{"formula": "Sr3Ni2Ir7", "sg": "R-3m", "xc": "r2SCAN", "V_zz at the Ni nucleus [×10²¹ V/m²]": -1.82, "(V_xx − V_yy)/V_zz at the Ni site": 0.00, "absolute value of eQV_zz/h at the nickel nucleus [MHz]": 7.12, "highest NQR transition frequency for Ni [MHz]": 3.56}
{"formula": "BiMgAtO₆", "sg": "P312, no. 149", "xc": "r2SCAN", "per-atom electron population of the occupied O(2p) states": 5.0, "occupied O 2p band centre relative to the VBM [eV]": -2.75}
{"formula": "magnesium indium arsenide (MgInAs)", "sg": "R3̄m, no. 166", "xc": "r²SCAN+rVV10", "Im ε_inter at ħω = 0.5 eV": 0.03, "Im ε_inter at ħω = 0.75 eV": 0.05, "Im ε_inter at ħω = 1 eV": 0.87, "Im ε_inter at ħω = 1.25 eV": 9.0, "Im ε_inter at ħω = 1.5 eV": 12, "Im ε_inter at ħω = 2 eV": 21}
{"formula": "intermetallic Sr₂Pd₃Ag", "sg": "R3̄m, no. 166", "xc": "r2SCAN", "Im ε_inter at ħω = 0.5 eV": 29, "Im ε_inter at ħω = 0.75 eV": 24, "Im ε_inter at ħω = 1 eV": 29, "Im ε_inter at ħω = 1.25 eV": 24, "Im ε_inter at ħω = 1.5 eV": 17, "Im ε_inter at ħω = 2 eV": 18}
{"formula": "Y4ZnGa3", "sg": "P4/mmm", "xc": "r2SCAN", "real part of the dielectric constant at a wavelength of 633 nm": -0.87, "optical dielectric constant (imaginary part, 633 nm)": 29}
{"formula": "intermetallic Zr₄Ni₃Rh", "sg": "Pmm2, no. 25", "xc": "r2SCAN", "Im ε_inter at ħω = 0.5 eV": 85, "Im ε_inter at ħω = 0.75 eV": 57, "Im ε_inter at ħω = 1 eV": 42, "Im ε_inter at ħω = 1.25 eV": 31, "Im ε_inter at ħω = 1.5 eV": 28, "Im ε_inter at ħω = 2 eV": 21}
{"formula": "KPCl₆", "sg": "F4̄3m, no. 216", "xc": "r²SCAN + spin-orbit coupling", "valence-band split-off energy [eV]": 0.071, "spin-splitting energy ΔE (VB) [meV]": 0.00, "conduction-band spin splitting [meV]": 0.00}
{"formula": "scandium titanium tin carbide (ScTiSnC)", "sg": "P3̄m1, no. 164", "case": "119Sn Mössbauer spectroscopy", "xc": "r2SCAN", "isomeric shift of Sn referred to CaSnO₃ or SnO₂ [mm/s]": 2.15, "ΔE_Q(Sn) [mm/s]": 2.74, "V_zz at the Sn nucleus [×10²¹ V/m²]": -33.1, "(V_xx − V_yy)/V_zz at the Sn site": 0.00}
{"formula": "VMn2Ir", "sg": "Fm-3m", "xc": "r2SCAN", "DOS(E_F) [per eV per atom]": 0.52}
{"formula": "strontium copper arsenide (SrCuAs)", "sg": "P6̄m2, no. 187", "xc": "r2SCAN", "elastic stiffness C11 [GPa]": 147, "elastic stiffness C12 [GPa]": 42.0, "elastic stiffness C13 [GPa]": 25.1, "elastic stiffness C33 [GPa]": 108, "elastic stiffness C44 [GPa]": 32.4}
{"formula": "intermetallic Co₃Ir₂", "sg": "C2/m, no. 12", "case": "193Ir Mössbauer spectroscopy", "xc": "r2SCAN", "Ir isomer shift δ (vs. Ir metal) [mm/s]": 0.58}
{"formula": "calcium cobalt nitride (Ca₃CoN₃)", "sg": "Cmcm, no. 63", "xc": "r2SCAN", "elastic stiffness C44 [GPa]": 50.9, "elastic stiffness C55 [GPa]": 30.5, "elastic stiffness C66 [GPa]": 40.8}
{"formula": "intermetallic Sc₅ZnIn₃", "sg": "P6₃/mcm, no. 193", "xc": "r2SCAN", "Im ε_inter at ħω = 3 eV": 8.8, "Im ε_inter at ħω = 5 eV": 11}
{"formula": "ZnCl2", "sg": "P42/nmc", "xc": "r²SCAN+rVV10", "density of states effective mass for electrons [m0]": 0.38, "effective DOS N_c (T = 300 K) [per cm³]": 6e+18, "energy separation between the two lowest conduction bands [eV]": 1.12, "m_h [m0]": 2.4, "hole DOS effective mass [m0]": 5.0, "hole effective density of states (Nv) at 300 K [per cm³]": 2.8e+20}
{"formula": "BaAuZn", "sg": "P-6m2", "xc": "r2SCAN", "volume per atom [Å³ per atom]": 27.9}
{"formula": "lanthanum gold oxide (LaAuO)", "sg": "R3̄m, no. 166", "xc": "r²SCAN shifted to the HSE06 gap", "calculated absorption onset relative to the band gap [eV]": 0.82, "direct absorption onset at α = 10 μm⁻¹ [eV]": 1.76, "absorption coefficient at 589 nm from direct transitions [per μm]": 18, "η_max of an ideal 0.5 μm thick solar cell (direct transitions only) [%]": 12.0}
{"formula": "lanthanum copper zinc arsenide (La₃Cu₂Zn₂As₄)", "sg": "P3̄m1, no. 164", "xc": "r2SCAN", "average interband ε₂ between 800 and 2500 nm": 7.2}
{"formula": "intermetallic Ni₃Cu", "sg": "P4/mmm, no. 123", "xc": "r2SCAN", "V_zz at the Cu nucleus [×10²¹ V/m²]": -0.21, "(V_xx − V_yy)/V_zz at the Cu site": 0.00, "absolute value of eQV_zz/h at the copper nucleus [MHz]": 1.11, "highest NQR transition frequency for Cu [MHz]": 0.554}
{"formula": "strontium plutonium oxide (SrPuO₄)", "sg": "C2/m, no. 12", "xc": "r²SCAN shifted to the HSE06 gap", "long-wavelength index of refraction": 2.53, "high-frequency relative permittivity": 6.38, "refractive index at 589 nm": 3.05, "Δn(λ → ∞)": 0.385, "Δn at 589 nm": 1.123, "direct absorption onset at α = 1 μm⁻¹ [eV]": 2.18}
{"formula": "Ba6Ag5Sn", "sg": "Immm", "xc": "r2SCAN", "elastic stiffness C44 [GPa]": 14.7, "elastic stiffness C55 [GPa]": 9.2, "elastic stiffness C66 [GPa]": 13.9}
{"formula": "uranium vanadium oxide (U₂V₂O₁₁)", "sg": "P2₁/c, no. 14", "xc": "r2SCAN", "per-atom electron population of the occupied U(6d) states": 1.6, "occupied U 6d band centre relative to the VBM [eV]": -3.05, "per-atom electron population of the occupied U(5f) states": 2.7, "occupied U 5f band centre relative to the VBM [eV]": -1.46, "per-atom electron population of the occupied V(3d) states": 2.9, "occupied V 3d band centre relative to the VBM [eV]": -3.49}
{"formula": "LiTiSi₂O₆ pyroxene", "xc": "r²SCAN+U", "incompressibility [GPa]": 123}
{"formula": "sodium americium oxide (Na₅AmO₆)", "sg": "C2/m, no. 12", "xc": "r²SCAN shifted to the HSE06 gap", "direct absorption onset at α = 1 μm⁻¹ [eV]": 3.93, "calculated absorption onset relative to the band gap [eV]": 0.20, "direct absorption onset at α = 10 μm⁻¹ [eV]": 4.84, "absorption coefficient at 589 nm from direct transitions [per μm]": 0.00, "η_max of an ideal 0.5 μm thick solar cell (direct transitions only) [%]": 0.1}
{"formula": "gamma-Zn₃(PO₄)₂", "sg": "P2₁/c, no. 14", "xc": "r2SCAN", "m_e* (10° from [100]) [m0]": 0.42, "electron effective mass along b [m0]": 0.45, "electron effective mass at 10° from c* [m0]": 0.49}
{"formula": "ZnInAsTe", "sg": "R3m, no. 160", "xc": "r²SCAN+rVV10 shifted to the HSE06 gap", "calculated absorption onset relative to the band gap [eV]": 0.05, "direct absorption onset at α = 10 μm⁻¹ [eV]": 2.36, "absorption coefficient at 589 nm from direct transitions [per μm]": 6.7, "η_max of an ideal 0.5 μm thick solar cell (direct transitions only) [%]": 29.5}
{"formula": "intermetallic NbVMoFe", "sg": "F4̄3m, no. 216", "xc": "r2SCAN", "real part of the dielectric constant at a wavelength of 633 nm": -0.16, "optical dielectric constant (imaginary part, 633 nm)": 31}
{"formula": "rubidium copper vanadium sulfide (RbCu₂VS₄)", "sg": "Ama2, no. 40", "xc": "GW (G₀W₀@r²SCAN)", "calculated smallest direct gap [eV]": 2.09, "Z(VBM)": 0.70, "QP renormalization factor Z_CBM": 0.68, "calculated E_g (with SOC) [eV]": 2.01, "calculated minimum direct band gap with spin-orbit coupling [eV]": 2.08, "observed": "band gap = 1.45 eV (optical measurement)"}
{"formula": "thallium nickel selenide (Tl₂Ni₃Se₄)", "sg": "Fmmm, no. 69", "xc": "r2SCAN", "r2SCAN band gap before spin-orbit correction [eV]": 0.27}
{"formula": "tantalum copper silicide (Ta₅Cu₄Si₄)", "sg": "I4/m, no. 87", "xc": "r2SCAN", "450 nm reflectance [%]": 46, "550 nm reflectance [%]": 50, "633 nm reflectance [%]": 53, "650 nm reflectance [%]": 53}
{"formula": "BaLaInO4", "sg": "P21/c", "xc": "r2SCAN", "electron effective mass at 4° from c* [m0]": 0.35, "electron effective mass along b [m0]": 0.43, "m_e* (4° from [100]) [m0]": 0.48}
{"formula": "lithium cerium neptunium sulfide (Li₃Ce₂NpS₆)", "sg": "C2/m, no. 12", "xc": "HSE06", "calculated smallest direct gap [eV]": 2.04}
{"formula": "HfPd6Au5", "sg": "Cmmm", "xc": "r2SCAN", "mean Bader basin volume V_Bader of Hf [Å^3]": 12.1, "mean Bader basin volume V_Bader of Pd [Å^3]": 15.7, "mean Bader basin volume V_Bader of Au [Å^3]": 17.8}